Crystal & Space group & Case & Method & Remark & Result & experimental value \\
\hline
hexagonal TiPdGe & P$\bar{6}$2m & - & PET-OMAD-S (machine-learned potential) & - & heat of formation -0.8 eV/atom & - \\
Ag2SeBr6 & Fm-3m & - & DFT-PBEsol & - & calculated min. direct gap 0.807 eV & - \\
3R-CuAlO$_2$ & - & +2.4% (0001) biaxial strain & PET-OMAD-S (machine-learned potential) & - & E$_{strained}$ − E$_{unstrained}$ 11.47 meV/atom; average in-plane stress (σ$_{xx}$ + σ$_{yy}$)/2 (tensile > 0) 7.362 GPa & - \\
Zr3Si3N8 & P31c & - & DFT-PBE & doubtful: it includes the strain energy of another functional's geometry & heat of formation -1.2 eV/atom & - \\
monoclinic Cd$_3$In$_2$GeO$_8$ & Cm & ε_[100] = -2%, uniaxial & DFT (LDA) & - & d$_{max}$ from O to its first coordination shell 2.215 angstrom; mean transverse strain ε$_{trans}$ 0.804 % & - \\
InAlO3 & R3m & - & DFT-PBEsol & - & heat of formation -2.4 eV/atom & - \\
LiNaO & P4/nmm & - & DFT-PBEsol & - & cell volume per atom 10 Å³/atom & - \\
perovskite SrMoO$_3$ & Pm$\bar{3}$m & - & DFT-PBEsol & - & VRH Poisson's ratio 0.317; v$_L$ (polycrystal) 7.107 km s⁻¹; transverse acoustic velocity v$_T$ in polycrystalline form 3.676 km s⁻¹; elastic Debye temperature θ$_D$ 529.9 K & Debye temperature 510 K (polycrystal, 89% dense, from elastic constants, ultrasonic pulse-echo sound speeds) \\
tetragonal FeCo$_2$Ni & P4/mmm & -0.5% (100) biaxial strain & DFT-PBEsol & - & calculated energy gap 0.0 eV & - \\
MoMg & Pm-3m & - & DFT-PBE & doubtful; without LO-TO splitting & top zone-centre optical mode 279 cm-1 & - \\
hexagonal AlBN$_2$ & P$\bar{6}$m2 & at 4.5 gigapascals & PBE+D3(BJ) & - & volume change -10.92 % & - \\
rhombohedral Fe$_2$CoNi & R$\bar{3}$m & - & EAM (force field) & - & C$_{44}$ 42.33 GPa; VRH Poisson's ratio 0.355; v$_L$ (polycrystal) 4.999 km s⁻¹; transverse acoustic velocity v$_T$ in polycrystalline form 2.367 km s⁻¹; elastic Debye temperature θ$_D$ 353.8 K & - \\
orthorhombic ordered Mg$_{0.75}$Zn$_{0.25}$S & Cmmm & - & PBE+D3 & - & heat of formation -1.3 eV/atom & - \\
As$_2$STe$_2$ & - & atomically thin sheet & PBE+D3 & doubtful & ionisation energy 5.9 eV & - \\
monoclinic Ni$_4$ZnO$_5$ & C2/m & - & PBE+U & - & calculated k-mesh bandgap (can be wider than the actual bandgap, values under 0.1 eV given as 0) 2.37 eV & - \\
zinc blende MgS & - & - & AM05 & - & cell volume per atom 23 Å³/atom & MgS (Fm-3m): volume 17.61 Å³/atom (diffraction) \\
tetragonal Sr$_2$CoMnO$_5$ & P4/mmm & - & BLYP & - & magnetic moment per atom 0.6 μB per atom & - \\
cubic HgZn$_2$Sn & F$\bar{4}$3m & at the lattice parameters of HgZn$_2$Pb & DFT-PBEsol & - & mean nearest-neighbour (NN) spacing 3.025 angstrom; Sn-site bond length averaged over the 8 nearest neighbours 3.025 angstrom & - \\
Ge$_2$O$_8$TaZr & Pmm2 & - & DFT (LDA) & doubtful & D(E) averaged from about 0.4 eV below to about 0.4 eV above E$_F$ 0.170 states/eV per atom & - \\
HfZr2TiO8 & I-4 & +1% uniaxial strain along [001] & DFT-PBEsol & - & unit-cell edge length a 5.002 angstrom; lattice parameter c 10.46 angstrom; theoretical density 6.809 g/cm^3; mean nearest-neighbour (NN) spacing 1.971 angstrom; shortest center-to-vertex distance in the Hf coordination polyhedron 2.030 angstrom; d$_{max}$ from Hf to its first coordination shell 2.030 angstrom & - \\
trigonal ordered Hg$_{0.5}$Zn$_{0.5}$S & P3m1 & - & DFT-HSE06 & - & calculated energy gap 0.9 eV & - \\
rock-salt ZnO & Fm-3m & +0.5% biaxial strain in the (001) plane & DFT (LDA) & - & wavenumber of the lowest-lying optical phonon at the Brillouin zone centre (negative if imaginary) 227.1 cm-1 & - \\
orthorhombic Co$_2$PtSi$_6$ & Immm & - & DFT-PBE & - & cell volume per atom 14 Å³/atom & - \\
trigonal NbWSe$_3$Te & P3m1 & - & rev-vdW-DF2 & - & unit-cell edge length a 3.435 angstrom; lattice parameter c 13.11 angstrom; theoretical density 7.947 g/cm^3; mean nearest-neighbour (NN) spacing 2.610 angstrom; shortest center-to-vertex distance in the Te coordination polyhedron 2.733 angstrom; d$_{max}$ from Te to its first coordination shell 2.733 angstrom & - \\
MnCoPtNi & Pmmm & - & DFT-PBEsol & - & theoretical density 12.80 g/cm^3; mean nearest-neighbour (NN) spacing 2.547 angstrom; unit-cell edge length a 3.586 angstrom; lattice parameter b 3.616 angstrom; lattice parameter c 3.678 angstrom; Mn-site bond length averaged over the 12 nearest neighbours 2.565 angstrom & - \\
PbO & - & sheet, +1% uniaxial strain along a shortest lattice vector & DFT-PBEsol & - & conduction band minimum below the vacuum level 2.0 eV & - \\
trigonal Cs$_2$AuMnCl$_6$ & P$\bar{3}$m1 & at 6 gigapascals & DFT-PBE & - & magnetic moment per atom 0.4 μB per atom & - \\
tetragonal Li$_4$NbO$_4$ & I4/m & - & DFT-PBEsol & - & D(E) averaged from about 0.2 eV below to about 0.2 eV above E$_F$ 0.030 states/eV per atom & - \\
HLuO2 & Pa-3 & on the lattice of HInO2 & PET-OMat-S+D3(BJ) (machine-learned potential) & - & v$_L$ (polycrystal) 5.496 km s⁻¹; transverse acoustic velocity v$_T$ in polycrystalline form 2.701 km s⁻¹; elastic Debye temperature θ$_D$ 424.4 K & - \\
TiTa3Mo4 & Cmm2 & +1% biaxial strain in the (010) plane & DFT (LDA) & - & calculated energy gap 0.0 eV & - \\
rhombohedral Li$_2$VNbO$_6$ & R3 & - & PET-OMat-S (machine-learned potential) & without LO-TO splitting & top zone-centre optical mode 861 cm-1 & - \\
cubic WSe$_3$ & Pm$\bar{3}$m & - & DFT-PBEsol & - & cell volume per atom 29 Å³/atom & - \\